[hybrid DFT (HSE06)] TaCo in #62: volume = 14.0 Å³/atom
[DFT (r2SCAN)] Nb4P5 in #87, under biaxial strain of +0.5% in the (001) plane: lattice constant a = 7.906 Å, lattice constant c = 4.978 Å, density = 5.619 g/cm³, mean distance to the nearest neighbour = 2.498 Å, shortest distance from Nb to its first shell of neighbours = 2.498 Å, longest distance from Nb to its first shell of neighbours = 2.632 Å
[DFT (PBEsol)] BiCuO2 in #166: elastic constant C13 = 97.26 GPa, elastic constant C33 = 200.7 GPa, elastic constant C44 = 8.19 GPa, Poisson's ratio (Hill average) = 0.416, longitudinal speed of sound in a polycrystal = 4.227 km/s, transverse speed of sound in a polycrystal = 1.605 km/s
[hybrid DFT (HSE06)] ScHfCoNi in #216: density of states within about 0.2 eV of the Fermi level = 0.519 states/eV per atom, mean Fermi velocity = 5.392 10⁵ m/s
[DFT (r2SCAN)] YGaO3 in Imma: density = 6.195 g/cm³, mean distance to the nearest neighbour = 2.018 Å, lattice constant a = 5.346 Å, lattice constant b = 7.717 Å, lattice constant c = 5.369 Å, mean distance from the Y site to its 5 nearest neighbours = 2.301 Å
[DFT (r2SCAN)] Mn7Co in #166: transverse speed of sound in a polycrystal = 2.775 km/s, elastic Debye temperature = 374.9 K
[DFT (PBEsol)] Ba3GeAlSn2 in #44, -4.5% strain applied along the [100] axis: density of states within about 0.2 eV of the Fermi level = 0.533 states/eV per atom, energy relative to the unstrained cell = 14.11 meV/atom, uniaxial stress, positive in tension = -3.030 GPa
[v2-sregTM] HfNbMo2N4 in #164: density of states within about 0.4 eV of the Fermi level = 0.517 states/eV per atom
[hybrid DFT (HSE06)] RbGeCl3 in R-3: calculated band gap = 5.15 eV; vs observed: RbGeCl3 (P21/m): optical gap 3.9 eV (powder, UV-visible absorption edge)
[PET-MAD-S 1.6 (machine-learned potential)] AgAlSe2 in #115, under biaxial strain of -1.5% in the (001) plane: energy relative to the unstrained cell = 2.469 meV/atom, mean in-plane stress, positive in tension = -1.085 GPa
[HSE06+D3] C2H4O2SSe in #7, -2% strain applied along the [010] axis: volume = 11.9 Å³/atom; vs observed: unstrained C2H4O2SSe (Pc): volume 11.87 Å³/atom (173 K, diffraction)
[DFT (PBEsol)] Hg2Mg3S4Se in R3m: formation energy = -0.88 eV/atom
[r²SCAN+SOC] Ag4Bi in C2/m: density of states within about 0.2 eV of the Fermi level = 0.240 states/eV per atom
[DFT (PBEsol)] La2YIn3S6 in #12, under biaxial strain of +0.75% in the (010) plane: hole mass (harmonic mean over directions) = 0.330 m_e, energy relative to the unstrained cell = 0.726 meV/atom, mean in-plane stress, positive in tension = 0.634 GPa
[DFT (r2SCAN)] MoRh3Co2 in #187: calculated band gap = 0.00 eV
[DFT (r2SCAN)] Al4P2AsSb in #156: elastic constant C13 = 35.71 GPa, elastic constant C33 = 162.2 GPa, elastic constant C44 = 34.17 GPa, Poisson's ratio (Hill average) = 0.262, Vickers hardness (empirical estimate) = 6.444 GPa, longitudinal speed of sound in a polycrystal = 6.344 km/s